First-principles data

cubic Mg₃NiO₄ (Pm3̄m, No. 221), +1.5% uniaxial strain along [110] | PBEsol | net moment: 0.00 μB/atom
monoclinic AgMnO₂ (C2/m, No. 12), +2% biaxial strain in the (100) plane | LDA (remark: not the ground state) | net moment: 0.98 μB/atom
rhombohedral Sb₂Te₃, +1.6% uniaxial strain along [1-100] | r²SCAN+D3(BJ) | calculated band gap: 0.20 eV; vs experimental value: unstrained Sb2Te3 (tetradymite, R-3m): band gap = 0.3 eV (298 K)
orthorhombic Sc₂TaRu₃Si₃ (Amm2, No. 38) | HSE06 | density of states within about 0.2 eV of the Fermi level: 0.286 states/eV per atom
triclinic CsVOBrCl₃ (P1, No. 1) | HSE06 | calculated band gap: 2.32 eV
monoclinic NiWO₄ (P2/c, No. 13) | MACE-MPA-0 (machine-learned potential) (remark: not the ground state; without LO-TO splitting) | top optical phonon: 836 cm-1; vs experimental value: highest zone-centre phonon = 892 cm⁻¹ (monoclinic wolframite, single crystal, 300 K, polarized Raman scattering)
Be2SSe (P-4m2), -0.8% uniaxial strain along [110] | WC | calculated smallest direct gap: 2.584 eV
monoclinic Na₂TiCrS₄ (P2/m, No. 10), on the lattice of Na2TiCrSe4 | PBEsol | lowest optical phonon at the zone centre (negative if imaginary): 84.99 cm⁻¹
3R-CuGaO₂, at 2.5 GPa | PBEsol (remark: without LO-TO splitting) | top optical phonon: 718 cm-1; vs experimental value: CuGaO2 (rhombohedral delafossite, R-3m) at ambient pressure: highest zone-centre phonon = 729 cm⁻¹ (Raman spectroscopy)
cubic Ni₄AlGe₃ (Im3̄m, No. 229) | mBEEF | density of states within about 0.2 eV of the Fermi level: 0.369 states/eV per atom
trigonal Sn₃Se₄Te₂ (P3̄m1, No. 164) | PBEsol+SOC | density of states within about 0.2 eV of the Fermi level: 0.238 states/eV per atom
Pb2SSe (C2/m), -1% biaxial strain in the (001) plane | r²SCAN | longest distance from S to its first shell of neighbours: 3.019 Å | strain normal to the (001) plane: 0.750 %